DFT results

When a (010) slab of ordered Sn₀.₅Si₀.₅O₂ (#65) (t_film = 6.5 Å) is calculated with DFT-PBE, the valence band maximum below the vacuum level is 7.53 eV.
We ran MACE-MPA-0 (machine-learned potential) on the (110) surface of Co2PdNi2 (I4mm) (7.1 Å film) and found that its surface energy per unit area is 1.99 J/m^2.
When a (112̄0) slab of PdCo₂ (#164) (t_film = 6.4 Å) is calculated with DFT-PBEsol (remark: doubtful: it includes the strain energy of another functional's geometry), the surface energy per unit area is 2.24 J/m^2.
When ordered Sc₀.₂₅Al₀.₇₅N (#215) is calculated with DFT-PBEsol, the highest Γ-point phonon frequency of the simulation cell is 707.9 cm-1 and the E_mix (ref. AlN and ScN, both F4̄3m) is 79.40 meV atom⁻¹.
When SiC (silicon carbide) (#160) is calculated with non-SCC DFTB (tight binding), the atomic volume is 10.8 Å³ per atom. When SiC (P3m1) is measured, the volume is 10.33 Å³/atom (diffraction).
We ran HSE06@PBE on a (112̄0) slab of Si₃Ge₂Sn (#156) (H-passivated thin film, t = 8.1 Å) and found that its electron affinity (EA) is 3.14 eV.
When a (112̄0) slab of Ru₂ZrHfSb₂ (#160) (t_film = 4.4 Å) is calculated with DFT-PBEsol, the mean density of states in a window of roughly ±0.2 eV centred on EF is 0.910 states/eV per atom.
When the (0001) surface of dhcp Co (P63/mmc) (4.0 Å film) is calculated with DFT-PBE, the mean nearest-neighbour distance is 2.391 angstrom, the slab thickness d between the centres of the outermost atoms is 1.911 angstrom and the minimum distance between any two atoms is 2.391 angstrom.
When a (010) slab of Al₆P₂As₃Sb (#8) (t_film = 18.2 Å) is calculated with PW91, the electron affinity (EA) is 3.72 eV.
We ran HSE06+D3(BJ) on a two-dimensional (2D) nanosheet of AlCl₃ (aluminum chloride) and found that its electron affinity (EA) is 1.97 eV.
We ran HSE06@PBE on a sheet of Bi2Br2ClI3 and found that its calculated energy band gap is 3.48 eV.
We ran DFT-PBEsol on substitutional F on the O site (F_O) (5-fold site) in BiLi₇O₆ (#146) (on 1 of 12 sublattice sites) and found that its calculated maximum bandgap in the neighbourhood of the Fermi energy is 1.919 eV and its calculated energy separation between the highest filled and lowest empty states is 0.000 eV.